DFT results

* MnPd2Pt in P4/mmm, tetragonal: HSE polycrystalline transverse sound velocity 2.293 km/s, θD from elastic constants 309.7 K
* tetragonal Pt2Si: GGA-PBEsol average volume per atom 14 A^3/atom; vs expt.: volume = 15.49 Å³/atom (diffraction)